{"compound": "rhombohedral zinc tin oxide (ZnSnO₃)", "space_group": "R3m", "method": "r2SCAN+D3(BJ)", "density [g cm⁻³]": 6.580, "mean nearest-neighbour distance [Å]": 2.028, "unit-cell parameter a [Å]": 3.384, "c [Å]": 17.72, "average distance from the Sn site to its 6 nearest neighbors [Å]": 2.138}
{"compound": "B2 MnAu", "space_group": "Pm-3m", "method": "PET-OMat-S (machine-learned potential)", "G_VRH [GPa]": 27.66, "polycrystalline Young's modulus (Hill) [GPa]": 76.23, "ν_VRH": 0.378}
{"compound": "rhombohedral B₂NP", "space_group": "R3m", "system": "uniaxial strain ∥ [0001]: +1.6%", "method": "GFN1-xTB (tight binding)", "E_strain [meV/atom]": 3.798, "uniaxial stress σ (positive in tension) [GPa]": 8.418}
{"compound": "hexagonal molybdenum carbide (MoC₂)", "space_group": "P6₂22", "method": "DFT-PBE", "formation enthalpy [eV per atom]": 1.2}
{"compound": "rhombohedral AlBAs₂", "space_group": "R3m", "method": "DFT (LDA)", "unit-cell parameter a [Å]": 3.655, "c [Å]": 18.50, "density [g cm⁻³]": 4.369, "mean nearest-neighbour distance [Å]": 2.166, "shortest center-to-vertex distance in the As coordination polyhedron [Å]": 2.058, "longest As bond length in the first coordination shell [Å]": 2.450}
{"compound": "Zn4S3Se", "space_group": "Pm", "system": "+1.5% uniaxial strain along [001]", "method": "DFT-PBEsol", "electron effective mass m* [m0]": 0.15}
{"compound": "monoclinic platinum palladium nickel silicide (PtPdNi₂Si₄)", "space_group": "Pm", "system": "ε_biax = +2.4% in the (010) plane, all other strains zero", "method": "DFT-PBE", "electronic density of states near the Fermi level (within about 0.2 eV) [states/eV per atom]": 0.291}
{"compound": "trigonal hafnium tin sulfide (HfSnS₄)", "space_group": "P3̄m1", "system": "(0001)-plane biaxial strain: +1.6%", "method": "optB88-vdW", "remark": "without LO-TO splitting", "top zone-centre optical mode [1/cm]": 332}
{"compound": "Cd2AsCl", "space_group": "P3m1", "system": "+1% biaxial strain in the (0001) plane", "method": "optB86b-vdW", "cell volume per atom [Å^3/atom]": 30}
{"compound": "monoclinic tin magnesium oxide (SnMgO₂)", "space_group": "P2₁/m", "system": "(001)-plane biaxial strain: -0.5%", "method": "PBE+D3(BJ)", "hole effective mass (harmonic mean over directions) [m0]": 1.292, "E_strain [meV/atom]": 0.131, "mean biaxial stress (tension positive) [GPa]": -0.262}
{"compound": "rhombohedral cadmium manganese telluride (CdMnTe₂)", "space_group": "R3̄m", "method": "RPBE", "net spin moment [μB per atom]": 0.0}
{"compound": "PbVO3", "space_group": "P4mm", "system": "+1.6% biaxial strain in the (110) plane", "method": "r2SCAN+rVV10", "net spin moment [μB per atom]": 0.2}
{"compound": "ZrTiO4", "space_group": "C2/m", "method": "MACE-MPA-0 (machine-learned potential)", "min. optical phonon freq. at Γ (imag. as negative) [1/cm]": 74.73}
{"compound": "tetragonal Ba₃Ca₃GaBiO₂", "space_group": "P4̄m2", "method": "DFT-PBE", "remark": "doubtful", "electronic density of states near the Fermi level (within about 0.2 eV) [states/eV per atom]": 0.224}
{"compound": "triclinic vanadium oxide (V₂O₅)", "space_group": "P1̄", "method": "PET-OMAD-S+D3(BJ) (machine-learned potential)", "G_VRH [GPa]": 26.50, "polycrystalline Young's modulus (Hill) [GPa]": 70.97, "ΔE (vs. Pmmn phase) [meV/atom]": 31.79}
{"compound": "tetragonal Fe₇PtPd₆ intermetallic", "space_group": "P4/mmm", "method": "SevenNet-l3i5 (machine-learned potential)", "cell volume per atom [Å^3/atom]": 14}
{"compound": "monoclinic ordered Ge₁.₅Si₁.₅N₄", "space_group": "Pm", "method": "PET-OMat-S+D3(BJ) (machine-learned potential)", "formation enthalpy [eV per atom]": -0.7}
{"compound": "CdZn3Se2Te2", "space_group": "Pm", "system": "-1.2% biaxial strain in the (001) plane", "method": "DFT-r2SCAN", "E_strain [meV/atom]": 2.497, "mean biaxial stress (tension positive) [GPa]": -1.163}
{"compound": "rhombohedral hafnium vanadium sulfide (HfVS₄)", "space_group": "R3̄m", "method": "DFT-PBEsol", "net spin moment [μB per atom]": 0.3}
{"compound": "delta-TiH₂", "method": "PET-MAD-S 1.6 (machine-learned potential)", "remark": "doubtful: the cell is unstable against strain in DFT", "G_VRH [GPa]": 24.88, "polycrystalline Young's modulus (Hill) [GPa]": 69.68, "C11 [GPa]": 133.7, "C12 [GPa]": 107.8, "C44 [GPa]": 38.47, "ν_VRH": 0.400}
{"compound": "trigonal magnesium cadmium zinc sulfide (MgCd₃Zn₂S₆)", "space_group": "P3m1", "system": "(0001)-plane biaxial strain: -1%", "method": "DFT-PBE", "unit-cell parameter a [Å]": 4.003, "c [Å]": 20.11, "density [g cm⁻³]": 4.074, "mean nearest-neighbour distance [Å]": 2.430, "shortest center-to-vertex distance in the Zn coordination polyhedron [Å]": 2.347, "longest Zn bond length in the first coordination shell [Å]": 2.421}
{"compound": "hexagonal Mn₃Pt intermetallic", "space_group": "P6₃/mmc", "system": "uniaxial strain ∥ [11̄00]: +4.5%", "method": "DFT-PBE", "calculated energy gap [eV]": 0.0, "lab value": "unstrained Mn3Pt (cubic L1_2, Pm-3m): band gap = 0 eV (metallic, no gap)"}
{"compound": "cubic mercury oxide (Hg₂O)", "space_group": "Pn3̄m", "method": "DFT-PBE", "remark": "doubtful", "electronic density of states near the Fermi level (within about 0.2 eV) [states/eV per atom]": 0.226}
{"compound": "tetragonal magnesium oxide (MgO)", "space_group": "P4₂/mnm", "system": "constrained to the ZnO lattice", "method": "DFT-r2SCAN", "bulk modulus [GPa]": 118, "lab value": "unstrained MgO (halite, Fm-3m): bulk modulus = 162 GPa"}
{"compound": "trigonal AlB₂As₃", "space_group": "P3̄m1", "system": "under 1 GPa", "method": "PBE+D3(BJ)", "unit-cell parameter a [Å]": 3.351, "c [Å]": 19.62, "density [g cm⁻³]": 4.760, "mean nearest-neighbour distance [Å]": 2.076, "shortest center-to-vertex distance in the Al coordination polyhedron [Å]": 2.109, "longest Al bond length in the first coordination shell [Å]": 2.109}
{"compound": "orthorhombic strontium indium selenide (SrIn₂Se₄)", "space_group": "Cccm", "method": "rSCAN", "electron effective mass m* [m0]": 0.23}
{"compound": "cubic ordered Mg₀.₇₅Hg₀.₂₅", "space_group": "Pm3̄m", "system": "constrained to the Mg₃In lattice", "method": "DFT-PBE", "ν_VRH": 0.296, "longitudinal sound speed in the polycrystalline material [km s⁻¹]": 3.239, "vt (polycrystal) [km s⁻¹]": 1.742, "θD from the mean sound velocity [K]": 203.7}
{"compound": "InAgO", "space_group": "P4/mmm", "method": "DFT-PBE", "min. optical phonon freq. at Γ (imag. as negative) [1/cm]": -64.95}
{"compound": "trigonal PbVCO", "space_group": "P3m1", "method": "DFT (LDA)", "D(EF) [states/eV per atom]": 0.229, "⟨vF⟩ [10⁵ m/s]": 5.004}
{"compound": "manganese gallium sulfide (MnGa₂S₄)", "system": "2D form, in-plane εxx = εyy = +0.75%", "method": "PBE+rVV10L", "net spin moment [μB per atom]": 0.6}
{"compound": "rhombohedral Na₂HCl", "space_group": "R3̄m", "system": "(0001)-plane biaxial strain: +2%", "method": "HSE06@PBE", "calculated energy gap [eV]": 5.0}
{"compound": "trigonal ordered In₀.₅Al₀.₅N", "space_group": "P3m1", "method": "DFT-PBEsol", "unit-cell parameter a [Å]": 3.307, "c [Å]": 5.449, "density [g cm⁻³]": 5.463, "mean nearest-neighbour distance [Å]": 1.953, "shortest center-to-vertex distance in the In coordination polyhedron [Å]": 2.095, "longest In bond length in the first coordination shell [Å]": 2.177}